First-principles data

With PET-OMAD-S (machine-learned potential), we obtain for HfPtSi (Imm2) (remark: without LO-TO splitting) a highest phonon wavenumber at q = 0 (without LO–TO splitting) of 404 cm⁻¹.

With LAK, we obtain for ScAu4 (I4/m) (+2.4% uniaxial strain along [110], other dimensions held) a density of electronic states g(E) within roughly 0.2 eV on either side of the Fermi level of 0.287 states/eV per atom.

With rVV10, we obtain for Hf4N4At3Br (Fmm2) a ΔEf of -1.52 eV per atom.

In the lab, GaSb (F-43m) shows a formation enthalpy of -41.9 kJ/mol. With vdW-DF-C09, we obtain for gallium antimonide-I a ΔEf of -0.11 eV per atom.

With r2SCAN, we obtain for tetragonal NaMgAsO4 (I-4) (remark: without LO-TO splitting) a highest phonon wavenumber at q = 0 (without LO–TO splitting) of 851 cm⁻¹.

With HSE06, we obtain for cubic Ba2CrSbO6 (Fm-3m) (biaxially strained by +0.75% in the (111) plane) a maximum spin magnetic moment on a single atom of 2.631 Bohr magnetons, a strain-induced change in total energy of 1.626 meV/atom and a direction-averaged in-plane stress σip (positive for tension) of 2.642 GPa.

Measurements on CaSiO3 (P-1) find a volume of 12.18 Å³/atom (diffraction). Calculations on cubic CaSiO3 perovskite (Pm-3m) with AFQMC yield an atomic volume of 9.1 Å³ per atom.

In the lab, ZnSe (F-43m) shows a band gap of 2.7 eV (p-type). With r2SCANh, we obtain for ZnSe (P3m1) (+2% biaxial strain in the (0001) plane) a calculated band gap Eg of 2.29 eV.

With PBEsol+SOC, we obtain for tetragonal Pb2GeTe2F2 (P-4m2) (remark: without LO-TO splitting) a highest phonon wavenumber at q = 0 (without LO–TO splitting) of 212 cm⁻¹.

With PET-MAD-S 1.6+D3(BJ) (machine-learned potential), we obtain for monoclinic K2S2O5 (P2_1/m) (biaxially strained by -1.5% in the (001) plane) a frequency of the lowest Γ-point optical mode (negative values denote imaginary frequencies) of 54.80 cm⁻¹.

With PBEsol, we obtain for monoclinic InGa2AlAsP3 (Cm) (remark: doubtful) a direction-averaged optical dielectric constant of 10.78 and a n∞ (orientational average) of 3.283.

Calculations on InAl2P3 (Pmn21) with r2SCAN yield a Voigt–Reuss–Hill shear modulus of 45.63 GPa, a Young's modulus (Voigt–Reuss–Hill average) of 115.6 GPa, a polycrystalline Poisson's ratio ν (Hill average) of 0.267, an empirically predicted hardness HV of 6.890 GPa and a longitudinal wave velocity of the polycrystalline aggregate of 6.613 km s⁻¹.

Calculations on hexagonal AuInBi (P6_3mc) with MS-B86bl yield a density of electronic states g(E) within roughly 0.2 eV on either side of the Fermi level of 0.471 states/eV per atom.

Calculations on rhombohedral FrBaF3 (R3c) with r2SCAN yield an atomic volume of 25.4 Å³ per atom.

With PET-OMat-S (machine-learned potential), we obtain for orthorhombic GaIn4As3N2 (Imm2) a K0 of 69 GPa.

With r2SCAN+D3(BJ), we obtain for monoclinic potassium hydrosulfide (P2_1/m) a calculated Eg^dir of 3.974 eV.